{"compound": "CdSn2As2", "space_group": "R-3m", "method": "r2SCAN+rVV10", "average volume per atom [A^3/atom]": 24.2}
{"compound": "Zr2Mn5Sn3", "space_group": "I4/mmm", "method": "r²SCAN", "average volume per atom [A^3/atom]": 18.9}
{"compound": "NaMoAsS", "space_group": "R3m", "method": "r2SCAN+rVV10", "average volume per atom [A^3/atom]": 18.0}
{"compound": "PtVSbS6", "space_group": "P-1", "method": "r2SCAN+rVV10", "average volume per atom [A^3/atom]": 20.5}
{"compound": "Ba2NiSeO6", "space_group": "R-3m", "method": "r2SCAN+U", "average volume per atom [A^3/atom]": 13.3}
{"compound": "AgZn5C3", "space_group": "P6mm", "method": "r²SCAN", "average volume per atom [A^3/atom]": 14.6}
{"compound": "W4MnSi2", "space_group": "Ima2", "method": "r²SCAN", "average volume per atom [A^3/atom]": 14.2}
{"compound": "Ca2Cu2Te3", "space_group": "C2/m", "system": "no spin", "method": "r²SCAN", "average volume per atom [A^3/atom]": 26.8}
{"compound": "CaIn4I6", "space_group": "P4/mnc", "method": "HSEsol", "average volume per atom [A^3/atom]": 36.5}
{"compound": "InSbO3", "space_group": "Pccn", "method": "r2SCAN+rVV10", "average volume per atom [A^3/atom]": 14.3}
{"compound": "rock-salt MgTe", "method": "r2SCAN+rVV10", "average volume per atom [A^3/atom]": 26.0, "experiment": "MgTe (P63mc): volume = 33.00 Å³/atom (diffraction)"}
{"compound": "AsSe2", "space_group": "P21", "method": "r2SCAN+rVV10", "average volume per atom [A^3/atom]": 25.3}
{"compound": "CrSe2", "space_group": "P-3m1", "method": "r2SCAN+rVV10", "average volume per atom [A^3/atom]": 20.3}
{"compound": "Sc6O5", "space_group": "Cmmm", "method": "r²SCAN", "average volume per atom [A^3/atom]": 12.1}
{"compound": "IrMo3Te5", "space_group": "P-1", "method": "r2SCAN+rVV10", "average volume per atom [A^3/atom]": 27.3}
{"compound": "Na2Co2WO6", "space_group": "R3m", "method": "r2SCAN+U", "average volume per atom [A^3/atom]": 13.2}